Simulation summary

* rock-salt MgS (Fm3̄m): HSE atomic volume 17.5 Å³/atom [expt.: volume = 17.61 Å³/atom (diffraction)]